Simulation summary

- tetragonal SrHfO3 (I4/mcm), +3% biaxial strain in the (100) plane: HISS calculated smallest valence-to-conduction band gap at the same k-point 6.193 eV; vs experiment: SrHfO3 (Pnma): band gap 6.1 eV (film, spectroscopic ellipsometry)